Computed values

trigonal ordered Hf₀.₅Zr₀.₅N (P3̄m1, #164), neutral missing N atom (next to 3 Hf and 3 Zr), 32-atom cell, from the pure elements by vdW-DF-C09 (remark: doubtful: it includes the strain energy of another functional's geometry) => defect formation energy 4.39 eV
orthorhombic TaWMo (Fmm2, #42), (0 1 0) slab, 9.2 Å film by PBE => nearest-neighbor distance averaged over all atoms 2.732 Å, film thickness (nucleus to nucleus) 6.975 Å, shortest nearest-neighbor distance 2.701 Å
monoclinic Cd₂HgS₂Se (Cm, #8), (0 1 0) slab, 6.2 Å film by r2SCAN => nearest-neighbor distance averaged over all atoms 2.514 Å, film thickness (nucleus to nucleus) 4.639 Å, shortest nearest-neighbor distance 2.462 Å
trigonal HfNbSnS₆ (P3m1, #156), neutral missing Hf atom, 36-atom cell by r2SCAN => DOS within ~0.4 eV of EF 0.467 states/eV per atom
orthorhombic ZrSnO₄ (Pmma, #51) by r2SCAN (remark: doubtful) => hole effective mass (harmonic mean over directions) 1.262 m_e
trigonal Li₂F (P3̄m1, #164) by PBEsol => DOS within ~0.2 eV of EF 0.135 states/eV per atom
hexagonal ordered Pd₂Ge₀.₅Si₀.₅ (P6̄, #174) by r2SCAN+rVV10 (remark: doubtful: it includes the strain energy of another functional's geometry) => enthalpy of formation -0.63 eV per atom
trigonal ordered PbS₀.₅Te₀.₅ (P3m1, #156), (112̄0) slab, 4.3 Å film by HSE06@PBE => calculated minimum direct energy gap 1.761 eV
cubic ordered In₀.₇₅Ga₀.₂₅N (P4̄3m, #215), Hf-for-In substitution, 1 in 12 by optB88-vdW (remark: doubtful: it includes the strain energy of another functional's geometry) => substitution energy E_sub -4.06 eV
WMoS4 (P-6m2), Sb substituting for W, 1 in 4 by LDA => calculated maximum bandgap in the neighbourhood of the Fermi energy 0.338 eV, calculated energy gap between occupied and unoccupied states 0.000 eV; vs experiment: undoped WMoS4 (alloy, P63/mmc): band gap 1.4 eV (photoluminescence at ambient conditions)
RuNiSi₄, slab model of the (101) surface, about 13 Å thick ({111} on the underlying cubic axes), with Ge for the outermost Si by vdW-DF-cx => DOS within ~0.2 eV of EF 0.299 states/eV per atom
Zr2SiGe (Pmn21), (100) surface, 5.7 Å film by PBEsol => DOS within ~0.2 eV of EF 0.412 states/eV per atom
WSeTe, neutral W-on-Se antisite in a sheet, 36-atom cell by PBEsol (remark: doubtful: the moment doesn't fit the electron count, so bands are partly filled on this k-mesh) => net magnetic moment of the simulation cell (spin only) 0.999 μB, maximum atom-resolved spin moment 0.261 μB
monoclinic Sn₃SiGe₂O₁₂ (P2, #3) by MACE-MPA-0 (machine-learned potential) => polycrystalline shear modulus in the Voigt-Reuss-Hill approximation 14.28 GPa, isotropic Young's modulus in the Voigt–Reuss–Hill (VRH) scheme 35.15 GPa, highest Γ-point phonon frequency of the simulation cell 907.8 cm-1, mixing energy relative to SnSiO₄ and SnGeO₄ in the P2 structure 2.239 meV atom⁻¹, polycrystalline Poisson's ratio ν (Hill average) 0.231, vL (polycrystal) 3.166 km s⁻¹
Ti2N (I41/amd), (001) surface, 10.9 Å film by LDA => DOS within ~0.2 eV of EF 0.606 states/eV per atom
alpha-quartz SiO₂, (101̄0) slab, 5.7 Å film by PBEsol => nearest-neighbor distance averaged over all atoms 1.588 Å, film thickness (nucleus to nucleus) 6.160 Å, shortest nearest-neighbor distance 1.514 Å
PdCd3 (Pm-3m), Pt substituting for Pd, 1 in 8 by PBEsol => DOS within ~0.4 eV of EF 0.325 states/eV per atom
bcc In by PBE => DOS within ~0.2 eV of EF 0.475 states/eV per atom, ⟨vF⟩ 14.49 10⁵ m/s
MnAl₂O₄ spinel, neutral missing Al atom, 28-atom cell, from the pure elements by RPBE (remark: doubtful: it includes the strain energy of another functional's geometry) => defect formation energy 6.71 eV
orthorhombic InGa₂Al₂Sb₅ (Imm2, #44), (1 0 0) slab, 6.7 Å film by PBE => nearest-neighbor distance averaged over all atoms 2.701 Å, film thickness (nucleus to nucleus) 5.190 Å, shortest nearest-neighbor distance 2.666 Å
tetragonal CsK₃I₂Br₂ (I4/mmm, #139) by PBE0@PBE => calculated band gap 5.49 eV
Al2PAs (P3m1), (11-20) surface, 5.9 Å film by HSE06@PBE => calculated minimum direct energy gap 2.158 eV
rhombohedral In₃Te₄ (R3̄m, #166), 2D sheet, 2 layers by PBE+D3(BJ) => DOS within ~0.2 eV of EF 0.221 states/eV per atom
triclinic HfCl₄ (P1̄, #2), neutral missing Cl atom (1-fold site), 30-atom cell, Cl-rich by PET-OMat-S+D3(BJ) (machine-learned potential) => defect formation energy 3.35 eV
GeBiGaSe₄, 2D sheet by PBE => electron affinity (EA) 4.77 eV
CrSb2 (Pnnm), (001) surface, 7.9 Å film by PBEsol => DOS within ~0.2 eV of EF 0.670 states/eV per atom, spin polarisation near the Fermi level 31.73 %, maximum atom-resolved spin moment 3.418 μB
α-Bi, (0001) slab, 7.8 Å film by PBE => calculated band gap 0.00 eV; vs experiment: bulk Bi (R-3m): smallest direct gap 0.01 eV (semimetal, gap at L point, approximate)
α-Ga₄GeO₈ by r2SCAN => a-axis length 12.24 Å, length of lattice vector b 3.013 Å, c-axis lattice parameter 9.421 Å; vs experiment: a = 12.169, b = 3.005, c = 9.414 Å (diffraction, on the paper's own axes)
orthorhombic FeCoAs₂ (Pmn2₁, #31), (0 1 0) slab, 10.4 Å film by PBE (remark: doubtful: it includes the strain energy of another functional's geometry) => surface energy σ 2.08 J/m2
B1 SrS by PBEsol => bulk modulus K 53 GPa; vs experiment: bulk modulus 58 GPa
BiSbSTe₂, neutral Sb-on-Te antisite defect (next to 2 Bi and 1 Sb) in a sheet, 20-atom cell by PBEsol (remark: doubtful: the moment doesn't fit the electron count, so bands are partly filled on this k-mesh) => calculated maximum bandgap in the neighbourhood of the Fermi energy 0.622 eV, calculated energy gap between occupied and unoccupied states 0.000 eV
orthorhombic PtNiGe₂ (Pmn2₁, #31), (1 0 0) slab, 5.4 Å film by r2SCAN+rVV10 => DOS within ~0.2 eV of EF 0.522 states/eV per atom